Computed values

russellite bismuth tungstate | B3LYP | calculated least direct gap 4.16 eV
rock salt chromium nitride [Fm-3m, #225], structure relaxed at the r²SCAN level | r²SCAN0 | calculated least direct gap 2.95 eV
RbBiGeS4 [P21/c] | HSE06 | calculated least direct gap 3.03 eV
TlHgCl3 [Pnma, #62] | PBE0 | calculated least direct gap 4.82 eV [expt.: band gap = 2.74 eV (single crystal, 292 K, optical absorption edge)]